DFT results

compound & space group & system & functional & remark & result & experiment \\
\hline
HoFeO3 perovskite & - & - & r2SCAN+U & - & formation energy -2.91 eV per atom & formation enthalpy -1364 kJ/mol, or -2.828 eV/atom (298.15 K, solid-state electrochemical cells and DSC) \\
HfTi2O6 & Pbcn, orthorhombic & - & r2SCAN+rVV10 & - & volume per atom 10.4 Å3/atom & - \\
Ni7B3 & P63mc, hexagonal & - & r2SCAN+rVV10 & - & formation energy -0.26 eV per atom & - \\
ThCr2Si2-type BaPd2As2 & - & - & DFT-r2SCAN & - & volume per atom 21.3 Å3/atom & - \\
ilmenite-type CdGeO3 & - & - & DFT-HSE06 & - & calculated min. direct gap 3.54 eV; calculated electronic band gap Eg with SOC included 3.37 eV; volumetric mass density 6.85 g/cm³; decomposition energy (negative if stable) 24 meV atom⁻¹ & CdGeO3 (diopside type, C2/c): density 5.7 g/cm³ (direct density measurement) \\
CeTe2I2(001) slab & C2/m, monoclinic & slab: large & learned potential, on a structure that it relaxed and DFT didn't & - & OH adsorption energy from a machine learning potential (structure relaxed with that potential, not DFT) 1.12 eV; OOH adsorption energy from a machine learning potential (structure relaxed with that potential, not DFT) 4.79 eV; ΔΔE_ads(OH − OOH) (relaxed and evaluated with the same ML potential, not DFT-relaxed) -3.678 eV & - \\
InGaS3 & Cmc21, orthorhombic & - & an optimally tuned hybrid (PBE-based) & - & tuned short-range Fock exchange fraction α 26.6 %; second central moment of the Wannier function used in the tuning procedure 2.34 Å² & - \\
Sc3HgN & Pm-3m & - & DFT-r2SCAN & - & calculated band-gap energy 0.00 eV & - \\
K2TaNiSe4 & C2/c & - & r2SCAN+rVV10 & the magnetic order is undecided & site magnetic moment (max.) 0.85 Bohr magnetons; net magnetization 0.05 T; energy of the lowest non-ferromagnetic order relative to the ferromagnetic state 0.0 meV per magnetic atom & - \\
Y5Si4(101) slab & P41212, tetragonal & - & DFT-r2SCAN & - & surface energy γ 1.21 J m-2 & - \\
PbTe3 & P4/mmm, tetragonal & compare: mixture & PBEsol against the same mixture relaxed again & - & PBEsol decomposition energy ΔE_decomp (compound minus competing-phase mixture) 39 meV atom⁻¹ & - \\
InSiS3 & P1, triclinic & - & r2SCAN+rVV10, with faces that a learned potential relaxed and DFT didn't & - & formation energy of a 5 nm nanoparticle from MLIP-relaxed slabs (no DFT relaxation) -0.598 eV per atom & - \\
Ba3SrTa2O9(01-12) slab & P-3m1, trigonal & - & DFT-r2SCAN & - & surface energy γ 0.78 J m-2 & - \\
MgCN2 & R-3m, rhombohedral & - & a hybrid's calculation of manganese's light (HSE06 ΔSCF on r2SCAN+U's structure, scaled to measurement) & - & Mn²⁺ emission energy 1.694 eV & - \\
BiSbSeBr & R-3m, rhombohedral & - & r2SCAN+rVV10 & - & formation energy -0.45 eV per atom & - \\
Sc16MnAl47 & I4/mmm, tetragonal & - & DFT-r2SCAN & - & volumetric mass density 3.10 g/cm³; decomposition energy (negative if stable) 5 meV atom⁻¹; cohesive energy 4.17 eV per atom; density of states at the Fermi level 0.32 per eV per atom & - \\
ordered Sr0.75Ca0.25S & Cmmm, orthorhombic & - & r2SCAN+rVV10 & - & volume per atom 26.1 Å3/atom & - \\
Ba2ZnO3 & C2/c, monoclinic & - & DFT-HSE06 & - & calculated band-gap energy 4.46 eV & - \\
Li2Sm2Zn15(10-11) slab & R-3m, rhombohedral & sites: 1 & RPA, on RPBE's structures & relaxed again to a volume 8% larger than its try's & H adsorption energy (RPA) -0.36 eV & - \\
Cu2HgSnTe3Se & Cm & - & DFT-HSE06 & - & calculated band-gap energy 0.28 eV & - \\
RbHgSbSe3 & P21/c & (10-1) surface & r2SCAN+rVV10 & - & surface energy γ 0.36 J m-2 & - \\
AgMg2InTe4 & I-42m, tetragonal & - & an optimally tuned hybrid with spin-orbit coupling & - & calculated band-gap energy 2.33 eV & - \\
ScV6Ge6(0001) slab & P6/mmm, hexagonal & - & DFT-r2SCAN & - & surface energy γ 1.77 J m-2 & - \\
ZrP2O7 & Pa-3 & (100) surface & DFT-r2SCAN & - & surface energy γ 0.80 J m-2 & - \\
BiSc3S6 & P21/m, monoclinic & start: r²SCAN & G₀W₀@r2SCAN & - & lowest direct Eg^QP (G0W0 from r2SCAN) 2.76 eV; r2SCAN-based G0W0 direct–fundamental gap difference 0.03 eV & - \\
CsSbSe2 & P21/c, monoclinic & - & r2SCAN+rVV10 & - & formation energy -0.85 eV per atom & - \\
Hf2In(211) slab & I4/mcm, tetragonal & - & DFT-r2SCAN & - & workfunction 4.20 eV & - \\
NiIn15Te8S16 & Cm, monoclinic & - & HSEsol & - & volumetric mass density 4.46 g/cm³; decomposition energy (negative if stable) 70 meV atom⁻¹ & - \\
Ga3Se2S2 & C2/m, monoclinic & - & r2SCAN+rVV10 & - & volume per atom 19.5 Å3/atom & - \\
MoGa31Sb8As24 & Cm, monoclinic & - & r2SCAN+rVV10 & - & formation energy -0.31 eV per atom & - \\
TaS & P63/mmc, hexagonal & - & r2SCAN+rVV10 & - & modulus of rigidity (G) 105 GPa; modulus of elasticity 272 GPa & - \\
Sr2La8ZrSi5O26 & P1, triclinic & - & DFT-HSE06 & - & calculated min. direct gap 5.90 eV; calculated electronic band gap Eg with SOC included 5.90 eV & - \\